LiBaN (space group Pnma) was studied in r2SCAN, where its shear modulus μ equals 11 GPa and its Young modulus equals 31 GPa.
Within an independent-particle absorption spectrum (r2SCAN+rVV10, shifted to HSE06's gap), MgCd3Se4 (space group P-43m) (gap: HSE06, wavelength: 589, thickness: 500) is found to have a theoretical optical absorption edge minus bandgap of 0.02 eV, a refractive index n (λ = 589 nm) of 2.67 and an optical birefringence at 589 nm of 0.000.
Zn4TeSe2S (space group I-42m) was studied in HSE06, where its theoretical VBM–CBM gap equals 2.33 eV.
Zn5Al2S8 (space group I-4m2) was studied in r2SCAN, where its D_calc equals 3.52 g/cm³, its decomposition energy ΔE_d (compound minus competing phases) equals 28 meV per atom and its E_coh equals 3.60 eV atom⁻¹.
Within r2SCAN, Sm2RuOs3 (space group P63/mmc) is found to have a shear modulus μ of 39 GPa and a Young modulus of 109 GPa.
Within r2SCAN, TiSi2O6 (space group C2/c) is found to have a D_calc of 3.17 g/cm³, a decomposition energy ΔE_d (compound minus competing phases) of 24 meV per atom and an E_coh of 6.55 eV atom⁻¹.
V2Se3S (space group Pm) was studied in r2SCAN+rVV10, where its magnetization M equals 0.36 μ_B/atom.
kyawthuite (bismuth antimonate) was studied in an optimally tuned hybrid (PBE-based), where its short-range HFX fraction α_SR (tuned) equals 23.9 % and its mean-square spread of the Wannier orbital chosen for optimal tuning equals 0.98 Å².
CdTi4N3 (space group P63/mmc) was studied in LDA, where its shear modulus μ equals 115 GPa and its Young modulus equals 291 GPa.
the Zr2CdAl (211) surface (space group P4/mmm) was studied in r2SCAN, where its surface energy equals 1.68 J/m^2.
B3 calcium telluride was studied in HSE06, where its theoretical minimum direct band gap equals 3.89 eV, its theoretical E_g (with SOC) equals 3.64 eV, its D_calc equals 3.12 g/cm³ and its decomposition energy ΔE_d (compound minus competing phases) equals 259 meV per atom. As measured, CaTe (B1, Fm-3m) has a density of 4.33 g/cm³. As measured, CaTe (Fm-3m) has an optical gap of 4.1 eV.
Within r2SCAN+rVV10, In2SnSe4 (space group Pnma) is found to have a mean atomic volume of 25.2 Å³ per atom.
Sc2Co5B4 (space group Fmmm) was studied in r2SCAN, where its formation enthalpy equals -0.48 eV atom⁻¹.
Within r2SCAN+rVV10, Ta2Pd (space group Fmmm) (temperature: 1400, phases: crystal) is found to have a V_cryst (AIMD, 1400 K) of 17.18 Å³ per atom.
The (21-31) surface of Y2Al3Si (space group R-3m) was studied in r2SCAN, where its work function φ equals 3.36 eV.
The (0001) surface of Sc2Co3Ru (space group P63/mmc) was studied in r2SCAN (remark: on (0001), with the saddle 0.73 eV below the gas), where its activation barrier E_a for dissociative adsorption of H2O(g) calculated with the r2SCAN functional equals 0.00 eV.
Within r2SCAN+D4, the AgHgBr3 (190) surface (space group Cmc21) is found to have a surface energy of 0.18 J/m^2.
the PtGeS (010) surface (space group Pca21) was studied in r2SCAN+rVV10, where its ionization potential equals 5.87 eV.
YbAu2In4 (space group P21/m) was studied in r2SCAN+rVV10, where its Wulff shape elongation equals 1.03, its flatness of the equilibrium crystal shape equals 1.04, its fractional area of the dominant set of symmetry-equivalent faces on the Wulff polyhedron equals 16 %, its ⟨γ⟩_Wulff equals 0.977 J/m^2, its formation energy of a 5 nm nanoparticle equals -0.318 eV atom⁻¹ and its sphericity Ψ of the equilibrium particle shape equals 0.95.
BiHf15N8 (space group Imm2) was studied in r2SCAN, where its formation enthalpy equals -1.17 eV atom⁻¹.
B11 TiAg was studied in r2SCAN, where its formation enthalpy equals -0.06 eV atom⁻¹. When it is measured, the formation enthalpy is -3.199 kJ/mol (powder, direct synthesis calorimetry).
Within r2SCAN, InSbSe (space group Pbam) is found to have a formation enthalpy of -0.47 eV atom⁻¹.
Within r2SCAN, the (221) surface of CaMg4Au2 (space group P42/mnm) is found to have a surface energy of 0.83 J/m^2.
Within rev-vdW-DF2, LiHf3S6 (space group P-31m) is found to have a magnetization M of 0.00 μ_B/atom.
Within r2SCANh, Li8CrO6 (space group P63cm) is found to have a mean atomic volume of 9.2 Å³ per atom.
the Nd2MnN3 (110) surface (space group Immm) was studied in r2SCAN, where its surface energy equals 1.26 J/m^2.
Within PBEsol, a V_Pd× center in CaPd2Ag (space group I4/mmm) is found to have a total magnetic moment difference (cell with one vacancy minus perfect cell) of 0.00 μ_B.
Within the study of doping limits (r2SCAN, against HSE06's band edges), LiErW2O8 (space group P2/c) is found to have an n-type Fermi-level pinning position below the conduction band edge of 0.77 eV and an E_pin(p-type) − E_VBM of 2.20 eV.
the PrAg2Al3 (30-31) surface (space group P6/mmm) was studied in r2SCAN, where its surface energy equals 1.22 J/m^2.
Within HSE06, BaCuS3 (space group P21/c) is found to have a theoretical VBM–CBM gap of 1.50 eV.
NaTl7S8O24F8 (space group Cm) was studied in HSE06, where its magnetization M equals 0.00 μ_B/atom.
Within r2SCAN+U+rVV10, the Mg4FeO5 (01-2) surface (space group C2/m) is found to have a surface energy of 1.23 J/m^2.